DFT results

crystal  symmetry  system  theory  remark  result  experimental value
Ga4NAs3  Cm  +0.75% shear strain between [010] and [100]  MACE-MPA-0 (machine-learned potential)  -  energy relative to the unstrained cell 0.089 meV/atom; shear stress 0.185 GPa  -
Zr2B3  Cmcm  uniaxial [001] strain of -1%  HISS  -  volume 11.3 Å³ per atom  -
Y3Co2In3  P-62m  -  HSE  -  calculated band gap 0.00 eV  -
C6H6AlIO2  P-1  P = 0.5 GPa  HSE06+D3  -  lattice constant a 5.220 Å; lattice constant b 7.652 Å; lattice constant c 9.946 Å; density 2.303 g/cm³; mean distance to the nearest neighbour 1.200 Å; shortest distance from Al to its first shell of neighbours 1.705 Å  -
Zr2TaTe6  C2/m  -  OFR2  -  density of states within about 0.2 eV of the Fermi level 0.465 states/eV per atom  -
Ir2NiCu2Al5  Cm  (010) plane strained biaxially by -3%  r²SCAN  -  longest distance from Cu to its first shell of neighbours 2.752 Å; strain normal to the (010) plane 1.697 %  -
rhombohedral BaBiO3  R-3  uniaxial [0001] strain of -1%  GGA-PBEsol  doubtful: the gap is so narrow that the bands may be crossed or inverted  calculated band gap 0.10 eV  -
Ti5Rh4Al  P4/mmm  -  PET-OMat-S (machine-learned potential)  -  elastic constant C11 158.1 GPa; elastic constant C12 201.3 GPa; elastic constant C13 120.5 GPa; elastic constant C33 240.1 GPa; elastic constant C44 48.19 GPa  -
1T-NbS2  -  uniaxial [11-20] strain of -1%  r2SCAN+D3(BJ)  -  volume 19.1 Å³ per atom  -
In2Te  P63/mmc  -  SCAN  -  density of states within about 0.2 eV of the Fermi level 0.245 states/eV per atom  -
ZrV2SnSe8  P-3m1  spin-polarized, FM  rev-vdW-DF2  -  density of states within about 0.4 eV of the Fermi level 0.530 states/eV per atom; spin polarisation near the Fermi level 63.00 %; largest spin moment on one atom 1.269 μB  -
ScPO4  Cmcm  -  SevenNet-l3i5+D3(BJ) (machine-learned potential)  -  lowest optical phonon at the zone centre (negative if imaginary) 117.7 cm⁻¹  -
BaZrSe3  I4/mcm  -  GGA-PBEsol  -  elastic constant C11 93.33 GPa; elastic constant C12 38.69 GPa; elastic constant C13 46.11 GPa; elastic constant C33 134.3 GPa  -
Ba4Zn2N2AsP  Pm  -  PBEsol+D3(BJ)  -  calculated band gap 0.70 eV  -
C14H12N2S4  P-1  P = 2 GPa  rVV10  -  calculated band gap 0.68 eV  -
ZrRuSi  Pnma  -  GAM  -  volume 15.6 Å³ per atom  ZrRuSi (P-62m): volume = 15.78 Å³/atom (diffraction)
Rb2NaBi  P6_3/mmc  -  HSE  -  density 3.805 g/cm³; mean distance to the nearest neighbour 3.627 Å; lattice constant a 5.833 Å; lattice constant c 11.93 Å; mean distance from the Rb site to its 11 nearest neighbours 3.919 Å  -
YAlO2S  P4mm  -2.4% biaxial strain in the (001) plane  TASK  -  onset of strong absorption (10 per μm) 5.760 eV; reflectance at 589 nm 11.16 %; refractive index at 589 nm 2.003; extinction coefficient at 589 nm 0.000; refractive index at 193 nm 2.614; extinction coefficient at 193 nm 0.336  -
La3NiO  Pm-3m  -  r²SCAN  -  volume 24.3 Å³ per atom  -
Ga3Al5N7As  P3m1  -  r²SCAN  -  density 4.282 g/cm³; mean distance to the nearest neighbour 1.940 Å; lattice constant a 3.103 Å; lattice constant c 24.04 Å; mean distance from the As site to its 4 nearest neighbours 2.960 Å  -
triclinic BiNbO4  -  (010) plane strained biaxially by +1%  HSE  -  calculated smallest direct gap 3.933 eV  BiNbO4 (P-1): optical gap = 3.36 eV (at an unstated temperature, by diffuse reflectance, on a polycrystal)
Ti6C5N  C2/m  -  SevenNet-0 (machine-learned potential)  -  energy of formation -1.10 eV per atom  -
Ag2ZnSiO4  Pc  (010) plane strained biaxially by +1.5%  PET-OMAD-S (machine-learned potential)  -  volume 12.9 Å³ per atom  unstrained Ag2ZnSiO4 (Pc): volume = 12.98 Å³/atom (diffraction)
LaNa3Te3  R-3  -  rev-vdW-DF2  doubtful: it includes the strain energy of another functional's geometry  energy of formation -1.16 eV per atom  -
ScSCl  R3m  -  HSE06+D3  -  bulk modulus 18 GPa  -
PdIr3GeSi3  R3  -  r2SCAN-L  -  volume 14.0 Å³ per atom  -
RuPd3  Pm-3m  -  PET-OMat-S (machine-learned potential)  -  shear modulus (Hill average) 75.86 GPa; Young's modulus (Hill average) 199.4 GPa; elastic constant C11 245.2 GPa; elastic constant C12 146.0 GPa; elastic constant C44 100.9 GPa; Poisson's ratio (Hill average) 0.314  -
TiNbMo2O6  R3  -  PET-OMat-S (machine-learned potential)  doubtful: it relaxed to a cell whose proportions differ from the given one's by over 8%  elastic constant C44 108.9 GPa; Poisson's ratio (Hill average) 0.413; longitudinal speed of sound in a polycrystal 6.296 km/s; transverse speed of sound in a polycrystal 2.425 km/s; elastic Debye temperature 359.8 K  -
Pb2Sn2MgTe5  R3m  -  r²SCAN  -  mean electron mass 0.15 electron masses  -
BaCuBiS3  P21/m  -  MACE-MPA-0 (machine-learned potential)  -  volume 26.0 Å³ per atom  -
BaHfN2  P4/nmm  -  LDA  -  calculated smallest direct gap 1.204 eV  smallest direct gap = 2.18 eV (298 K, diffuse reflectance)
CaMn2Sb2  P-3m1  (0001)-plane biaxial strain: +3%, cell clamped out of plane  GGA-PBEsol  not the ground state  density of states within about 0.2 eV of the Fermi level 1.261 states/eV per atom; spin polarisation near the Fermi level -48.19 %; largest spin moment on one atom 3.329 μB; mean in-plane stress, positive in tension 2.035 GPa  unstrained CaMn2Sb2 (P-3m1): ordered moment = 3.4 μB (for Mn, neutron diffraction)